First-principles data

We ran SevenNet-0 (machine-learned potential) on MoCo3 [Pm-3m] (on the lattice of TaCo3) and found that its lowest ω_opt(Γ) (< 0 if imaginary) is 126.7 1/cm.
We ran DFT-PBEsol on CaCu5-type lanthanum pentanickel ((0001) in-plane biaxial strain of +1.6%) and found that its total magnetic moment per atom is 0.22 μ_B/atom.
We ran DFT-PBEsol on bcc titanium and found that its volumetric mass density is 4.834 g cm⁻³, its average nearest-neighbor distance ⟨d_NN⟩ is 2.775 angstrom, its length of lattice vector a is 3.204 angstrom and its avg. NN distance at the Ti site (8 neighbors) is 2.775 angstrom. Experiment gives Ti (Im-3m) a density of 4.32 g/cm³ (β, bcc, high-temperature phase, actual measurement temperature unclear) and a = 3.33 Å (β (bcc)).
We ran DFT-PBE on HfMo2N3 (hafnium molybdenum nitride) [Immm] and found that its atomic volume is 10.9 A^3/atom.
We ran DFT-PBE on intermetallic FeCo7 [Fmmm] ((010) in-plane biaxial strain of -2%) and found that its length of lattice vector a is 4.894 angstrom, its length of lattice vector b is 7.230 angstrom, its c lattice constant is 9.809 angstrom, its volumetric mass density is 8.964 g cm⁻³, its average nearest-neighbor distance ⟨d_NN⟩ is 2.429 angstrom and its shortest Fe–neighbor distance in the first coordination shell is 2.447 angstrom.
We ran DFT-PBE on Cu2CdZnO4 (copper cadmium zinc oxide) [Cm] and found that its total magnetic moment per atom is 0.15 μ_B/atom.
We ran PBE+D3 on a two-dimensional crystal of germanium(II) sulfide (GeS) (-0.75% uniaxial strain along the shortest lattice vector) and found that its conduction band minimum below the vacuum level is 3.35 eV.
When elemental antimony (Sb) [Fm-3m] is calculated with DFT-PBEsol, the atomic volume is 26.2 A^3/atom. Measurements on it find a volume of 24.49 Å³/atom (diffraction).
When a two-dimensional crystal of TiPO3 is calculated with DFT (LDA) (remark: doubtful), the total magnetic moment per atom is 0.15 μ_B/atom.
When Hf3TiAl2C2 (hafnium titanium aluminum carbide) [P3m1] ((10-10) in-plane biaxial strain of +1.5%) is calculated with LAK, the near-Fermi-level density of states (DOS, window half-width ≈ 0.2 eV) is 0.294 states/eV per atom.
When intermetallic ErPrMn4Co13 [Cm] is calculated with DFT-PBE, the enthalpy of formation is -0.01 eV per atom.
When intermetallic Ti9Nb [P-6m2] (under 20 GPa pressure) is calculated with DFT-PBEsol, the atomic volume is 14.7 A^3/atom.